Calculated properties

[DFT (LDA)] S₄SnV in P-3m1 (remark: doubtful): D(E) averaged from about 0.2 eV below to about 0.2 eV above EF = 0.314 states/eV per atom, spin polarisation near the Fermi level = 82.52 %
[rSCAN] Ga2Al2N3Sb in Pm: D(E) averaged from about 0.2 eV below to about 0.2 eV above EF = 0.089 states/eV per atom
[SCAN] GeSi₃Sn in R3m, +2% biaxial strain in the (0001) plane: D(E) averaged from about 0.2 eV below to about 0.2 eV above EF = 0.028 states/eV per atom
[PBE+D3(BJ)] NbS₂Se₂Sn in P3m1, at 2 GPa: D(E) averaged from about 0.2 eV below to about 0.2 eV above EF = 0.503 states/eV per atom
[DFT-PBEsol] Fe₂MnNi₂Pt₃ in Pmm2 (remark: not the ground state): D(E) averaged from about 0.2 eV below to about 0.2 eV above EF = 0.960 states/eV per atom, spin polarisation near the Fermi level = -42.66 %, largest atomic spin magnetic moment = 3.244 Bohr magnetons
[AM05] NbO2 in Fm-3m: D(E) averaged from about 0.2 eV below to about 0.2 eV above EF = 1.141 states/eV per atom, Fermi-surface average of vF = 1.952 10⁵ m/s
[rev-vdW-DF2] GeSnTe₄ in P-3m1 (remark: doubtful): D(E) averaged from about 0.2 eV below to about 0.2 eV above EF = 0.726 states/eV per atom
[DFT-PBEsol] L10 FeNi in P4/mmm: D(E) averaged from about 0.2 eV below to about 0.2 eV above EF = 0.645 states/eV per atom, Fermi-surface average of vF = 4.546 10⁵ m/s, spin polarisation near the Fermi level = -31.02 %, largest atomic spin magnetic moment = 2.534 Bohr magnetons; vs experimental value: Fe0.5Ni0.5 (alloy, Fm-3m): ordered moment 2.6 μB (for Fe, neutron diffraction and magnetometry)
[TPSS] Ge₂IrPt in Pmn2₁, at 6 GPa: D(E) averaged from about 0.2 eV below to about 0.2 eV above EF = 0.141 states/eV per atom
[DFT-PBE] BaBiMnP in I4/mmm, -4.5% uniaxial strain along [001], other dimensions held (remark: not the ground state): D(E) averaged from about 0.2 eV below to about 0.2 eV above EF = 0.733 states/eV per atom, spin polarisation near the Fermi level = -20.92 %, largest atomic spin magnetic moment = 3.297 Bohr magnetons, energy relative to the unstrained structure = 13.54 meV per atom, applied uniaxial stress (σ > 0 for tension) = -3.350 GPa
[RPBE] HfS₄Sn in Cmmm, at 1.5 GPa: D(E) averaged from about 0.2 eV below to about 0.2 eV above EF = 0.060 states/eV per atom
[DFT-PBE] SrFeO2 in P4/mmm: D(E) averaged from about 0.2 eV below to about 0.2 eV above EF = 0.483 states/eV per atom, Fermi-surface average of vF = 3.529 10⁵ m/s, spin polarisation near the Fermi level = -61.29 %, largest atomic spin magnetic moment = 2.705 Bohr magnetons; vs experimental value: ordered moment 3.6 μB (for Fe, at 10 K, by neutron diffraction, on a powder)
[WC] HgSTeZn in P4/mmm: D(E) averaged from about 0.2 eV below to about 0.2 eV above EF = 0.322 states/eV per atom, Fermi-surface average of vF = 8.271 10⁵ m/s
[DFT-PBE] La₂NiO₆Sn in P4/mmm, at 6 GPa: D(E) averaged from about 0.2 eV below to about 0.2 eV above EF = 0.149 states/eV per atom, spin polarisation near the Fermi level = 1.58 %, largest atomic spin magnetic moment = 0.860 Bohr magnetons
[DFT-PBEsol] epsilon-H₂Ti, +0.8% biaxial strain in the (001) plane: D(E) averaged from about 0.2 eV below to about 0.2 eV above EF = 0.328 states/eV per atom, Fermi-surface average of vF = 2.803 10⁵ m/s, energy relative to the unstrained structure = 0.304 meV per atom, mean biaxial stress (tension positive) = 1.421 GPa
[WC] SiTa in I-4m2: D(E) averaged from about 0.2 eV below to about 0.2 eV above EF = 0.510 states/eV per atom
[DFT-PBEsol] PbV₃ in P6₃/mmc, +1% biaxial strain in the (0001) plane, other dimensions held: D(E) averaged from about 0.2 eV below to about 0.2 eV above EF = 1.339 states/eV per atom, energy relative to the unstrained structure = 2.623 meV per atom, mean biaxial stress (tension positive) = 2.721 GPa
[PBE+D3] rock salt CdTe: D(E) averaged from about 0.2 eV below to about 0.2 eV above EF = 0.454 states/eV per atom, Fermi-surface average of vF = 5.397 10⁵ m/s
[DFT-PBEsol] AgAu₂ in I4/mmm: D(E) averaged from about 0.2 eV below to about 0.2 eV above EF = 0.308 states/eV per atom, Fermi-surface average of vF = 10.97 10⁵ m/s
[DFT-PBE] hexagonal Co₂Ge, at 4 GPa: D(E) averaged from about 0.2 eV below to about 0.2 eV above EF = 1.076 states/eV per atom
[DFT-PBEsol] ClF₂NTi₂ in Pmmm: D(E) averaged from about 0.2 eV below to about 0.2 eV above EF = 0.424 states/eV per atom
[DFT (LDA)] Ga4NAsSb2 in R3m: D(E) averaged from about 0.2 eV below to about 0.2 eV above EF = 0.203 states/eV per atom
[DFT (LDA)] Ti5RuAlC3 in R3m, +3% uniaxial strain along [0001], other dimensions held: D(E) averaged from about 0.2 eV below to about 0.2 eV above EF = 0.462 states/eV per atom, energy relative to the unstrained structure = 11.64 meV per atom, applied uniaxial stress (σ > 0 for tension) = 9.764 GPa
[DFT-PBE] Cu3Au-type Ag₃Au: D(E) averaged from about 0.2 eV below to about 0.2 eV above EF = 0.255 states/eV per atom, Fermi-surface average of vF = 10.90 10⁵ m/s, VRH shear modulus G = 30.08 GPa, modulus of elasticity (Hill average) = 82.42 GPa, C11 = 128.4 GPa, C12 = 94.51 GPa
[DFT-PBEsol] Sn5Si3 in P3m1: D(E) averaged from about 0.2 eV below to about 0.2 eV above EF = 0.180 states/eV per atom
[DFT (LDA)] LaO₂SeTi in P4/mmm: D(E) averaged from about 0.2 eV below to about 0.2 eV above EF = 0.396 states/eV per atom
[DFT (LDA)] IrOsS₄ in P2/m, at 1 GPa: D(E) averaged from about 0.2 eV below to about 0.2 eV above EF = 0.891 states/eV per atom
[DFT-PBEsol] fcc Ag: D(E) averaged from about 0.2 eV below to about 0.2 eV above EF = 0.263 states/eV per atom, Fermi-surface average of vF = 14.21 10⁵ m/s, m.p. = 1208 K; vs experimental value: melting point 1235 K (fcc)
[WC+SOC] CoPt in Pm-3m: D(E) averaged from about 0.2 eV below to about 0.2 eV above EF = 1.610 states/eV per atom, Fermi-surface average of vF = 2.127 10⁵ m/s, largest atomic spin magnetic moment = 1.914 Bohr magnetons; vs experimental value: CoPt (CuAuI type, P4/mmm): ordered moment 1.6 μB (for Co, atomically ordered)
[DFT-PBE] MnP-type NiSi in Pnma: D(E) averaged from about 0.2 eV below to about 0.2 eV above EF = 0.280 states/eV per atom
[DFT-PBE] Ga₂MnO₆Pb in P-6m2: D(E) averaged from about 0.2 eV below to about 0.2 eV above EF = 0.138 states/eV per atom, spin polarisation near the Fermi level = 10.14 %, largest atomic spin magnetic moment = 3.119 Bohr magnetons
[optB88-vdW] Al₃CoCuNi in Amm2, +1.5% shear strain between [100] and [001]: D(E) averaged from about 0.2 eV below to about 0.2 eV above EF = 0.421 states/eV per atom